Simulation summary

According to HSE06, rhombohedral MgO3Zr in R3c has a high-frequency relative permittivity of 3.81, a frequency of the lowest Γ-point optical mode of 198 cm⁻¹ and a maximum zone-center phonon frequency with LO-TO splitting of 765 cm⁻¹.
At the r2SCAN level, interstitial N in Nb3B2 in P4/mbm (remark: sensitive to the k-mesh) shows a binding energy of a single interstitial N atom of 0.17 eV.
According to r2SCAN, the (021) surface of CuSi15B8P8 in C2 has a surface energy per unit area of 1.48 J m-2.
At the r2SCAN level, rhombohedral TeTh2Zn2 in R-3m shows a magnetic moment per atom of 0.00 μB per atom.
According to r2SCAN, cubic C16Si15W in I-43m has a largest atomic magnetic moment of 0.76 μ_B, a volume magnetization μ0M of 0.00 T and an energetic preference for ferromagnetism over the lowest-lying alternative ordering of -4 meV per magnetic atom.
According to r2SCAN, orthorhombic CoFeSm in Imma has a ρ of 8.86 g cm⁻³ and a N(EF) of 0.59 per eV per atom.
According to band alignment in G0W0 (on r2SCAN's bands), the (10-1) surface of In2ZrSe3 in P21/m (remark: about 0.4 eV less on a face of like energy) has an E_vac − E_VBM (G0W0, lowest-energy surface) of 5.22 eV and an EA (G0W0) of 4.64 eV.
At the r2SCAN level, rhombohedral Nb15O64SbSr24 in R3m shows a ρ of 4.73 g cm⁻³, a decomposition energy (negative if stable) of 68 meV/atom and an E_coh of 6.20 eV/atom.
According to r2SCAN, the (210) surface of Pd2Te in Pnma has a vacuum work function of 4.72 eV.
According to r2SCAN, monoclinic GeO5Y2 in C2/c has an elongation of the equilibrium crystal shape of 1.159, a flatness of the equilibrium crystal habit of 1.07, a Wulff area ratio A_{hkl}/A_total for the dominant form of 28 %, a ⟨γ⟩_Wulff of 1.12 J m-2, a formation energy E_f of 5 nm NPs of -3.046 eV/atom and a sphericity of the equilibrium crystal shape of 0.92.
At the RPBE level, the (-211) surface of Pd13Ge2 in P-1 shows a vacuum work function of 4.77 eV.
At the r2SCAN level, Nd2W3O12 in Pbcn shows a V/N of 23.1 Å3/atom. When Nd2W3O12 (C2/c) is measured, the volume is 14.36 Å³/atom (293 K, diffraction).
According to r2SCAN, orthorhombic BeGaTa in Imma has an elastic shear modulus of 145 GPa and an elastic modulus (E) of 343 GPa.
According to DD-RSH-CAM with spin-orbit coupling, orthorhombic CaGa2S4 in Imma has an offset of the lowest direct gap above the band gap calculated with DD-RSH-CAM of 0.00 eV.
At the r2SCAN level, Zr4AlN2 in P63/mmc (remark: the magnetic order is undecided) shows a largest atomic magnetic moment of 0.11 μ_B, a volume magnetization μ0M of 0.06 T, an absolute value of the spin polarization at EF of 2 % and an energetic preference for ferromagnetism over the lowest-lying alternative ordering of 3 meV per magnetic atom.
At the r2SCAN+U level, a neutral O vacancy in SrMnP2O7 in P21/c (O-rich) shows a formation energy E_f of 4.28 eV.